First-principles data

LDA run on Rb2NiSb2 (space group Cmcm), (100) surface, 14.7 Å film (remark: doubtful: it includes the strain energy of another functional's geometry) finished: specific surface energy = 0.25 J/m2
PET-OMat-S (machine-learned potential) run on WMoCu2Al8 (space group P312), Zn substituting for Al (next to 6 Al, 3 Cu and 3 W), 1 in 24 finished: energy of substitution = 0.46 eV
MS-PBEl run on NbTi2Te6 (space group #12) (remark: doubtful: it includes the strain energy of another functional's geometry) finished: E_f = -0.62 eV per atom
TM run on Ti2CrGa2 (space group #127) finished: E_f = -0.31 eV per atom
MS-B86bl run on diantimony tritelluride (space group #43) (remark: doubtful: it relaxed to a cell whose proportions differ from the given one's by over 8%) finished: V/N = 35.6 Å3/atom; vs expt.: Sb2Te3 (R-3m): volume = 31.24 Å³/atom (diffraction)
GGA-PBEsol run on germylpotassium (space group #31), neutral V(K) center, supercell size: 40 atoms finished: mean radial displacement of the defect's first coordination shell (positive outward) = 0.099 angstrom, largest displacement of a host atom = 0.336 angstrom
HSE run on Sc2Fe3Ir (space group #166), Co(Fe) center, 1 in every 12 substituted (remark: doubtful: it includes the strain energy of another functional's geometry) finished: energy of substitution = -0.21 eV
GGA-PBEsol run on Pr2BiO2 (101) surface (space group #139), film thickness 11.3 Å (remark: doubtful) finished: spin polarization around the Fermi energy = 94.06 %
PET-OMat-S (machine-learned potential) run on MgAg2GeS4 (space group #82) finished: arithmetic mean of the Voigt and Reuss shear moduli = 16.62 GPa, VRH Young's modulus = 45.27 GPa, elastic constant C11 = 69.60 GPa, elastic constant C12 = 48.02 GPa, elastic constant C13 = 47.14 GPa, elastic constant C33 = 67.42 GPa
MACE-MPA-0 (machine-learned potential) run on Y5AgZn2 (space group #69), Cd(Zn) center, 1 in every 8 substituted finished: energy of substitution = 0.25 eV
GGA-PBEsol run on BiSb3Se6 (010) surface (space group #11), film thickness 8.0 Å finished: specific surface energy = 0.27 J/m2
MACE-MPA-0 (machine-learned potential) run on Ag2CuSnTe4 (space group #121) finished: arithmetic mean of the Voigt and Reuss shear moduli = 10.37 GPa, VRH Young's modulus = 28.53 GPa, elastic constant C11 = 43.97 GPa, elastic constant C12 = 33.25 GPa, elastic constant C13 = 35.73 GPa, elastic constant C33 = 49.53 GPa
r²SCAN+rVV10 run on MgY2ZrO6 (space group #14), neutral V(O) center (site 3 of 3), pure-element reservoirs, 40-atom supercell finished: defect formation energy = 7.27 eV
PET-MAD-S 1.6 (machine-learned potential) run on Y4Rh3Pd (space group #123), neutral V(Pd) center, pure-element reservoirs, 32-atom supercell finished: defect formation energy = 1.91 eV
HSE run on Mg3Y2Co2 (space group #10) finished: V/N = 21.4 Å3/atom
r²SCAN run on Ca2HfZr3Ir4 (space group #21) finished: V/N = 22.3 Å3/atom